Calculated properties

BiBrCa3Cl2 (space group P4/mmm) | DFT-PBEsol | formation energy per atom: -1.78 eV/atom
cadmium strontium oxide (Cd2SrO3) (space group P-3m1) | DFT (r2SCAN) (remark: without LO-TO splitting) | highest optical phonon frequency at Γ: 462 cm⁻¹
intermetallic AgCu2Pt (space group I-4m2) | DFT-PBEsol | formation energy per atom: 0.00 eV/atom
BaVPO6 (space group P312) | DFT (r2SCAN) | average volume per atom: 12.9 Å³ per atom [observed: BaVPO6 (P21/c): volume = 13.70 Å³/atom (diffraction)]
scandium copper rhodium silicide (ScCuRhSi2) (space group F222) | LAK (remark: doubtful: it includes the strain energy of another functional's geometry) | ΔH_mix relative to ScRh2Si2 (I4/mmm) and ScCu2Si2 (I4/mmm): 43.40 meV per atom
Ti2Au3Ag (space group P4mm) | PET-OMat-S (machine-learned potential) | formation energy per atom: -0.36 eV/atom
VMnAl2 (space group F-43m), -3% uniaxial strain along [110] | HISS | average volume per atom: 12.5 Å³ per atom
Lu3AlN (space group Pm-3m) | DFT (r2SCAN) (remark: without LO-TO splitting) | highest optical phonon frequency at Γ: 462 cm⁻¹
Al4Sb3As (space group R-3m), at 1.5 GPa | DFT (r2SCAN) | a-axis length: 3.878 Å | c lattice constant: 39.95 Å | crystal density: 5.249 g/cm3 | mean nearest-neighbor separation: 2.751 Å | distance from aluminum to the closest atom in its first coordination shell: 2.653 Å | d_max from Al to its first coordination shell: 2.876 Å
Cs2S3Si (space group C2/m), -2.25% uniaxial strain along [010], other dimensions held | DFT-PBEsol | strain energy per atom: 1.982 meV per atom | longitudinal stress in uniaxial tension (+) or compression (−): -0.916 GPa
W3GeSi2 (space group P4/mmm) | DFT-PBEsol | ρλ along the c-axis: 8.186 10⁻¹⁶ Ω m²
intermetallic Ti2Cu3Ga (space group P4/mmm), on the lattice of Ti2Ru3Ga | DFT (r2SCAN) | mean nearest-neighbor separation: 2.620 Å | average of the 8 shortest interatomic distances from the Cu site: 2.636 Å
NiCo2Sn2 (space group P-6m2) | PET-OMat-S (machine-learned potential) (remark: not the ground state) | average volume per atom: 15.7 Å³ per atom
niobium palladium germanide (NbPdGe) (space group P-62m) | MS-PBEl | D(E) averaged from about 0.2 eV below to about 0.2 eV above E_F: 0.811 states/eV per atom
Hf2CuRh (space group P4/mmm) | PET-OMat-S (machine-learned potential) | lowest optical-branch frequency at the BZ center (negative for an imaginary mode): 76.44 cm⁻¹
ordered Ga0.8Al0.2As (space group Imm2) | r²SCAN+D3(BJ) | formation energy per atom: -0.48 eV/atom